Simulation summary

Compound & Symmetry & Theory & Remark & Atomic volume [Å^3/atom] & experimental value \\
\hline
Ni2 Si1 & I4/mmm & MACE-MPA-0 (machine-learned potential) & doubtful & 12.6 & Ni2 Si1 (P63/mmc): volume 10.51 Å³/atom (diffraction) \\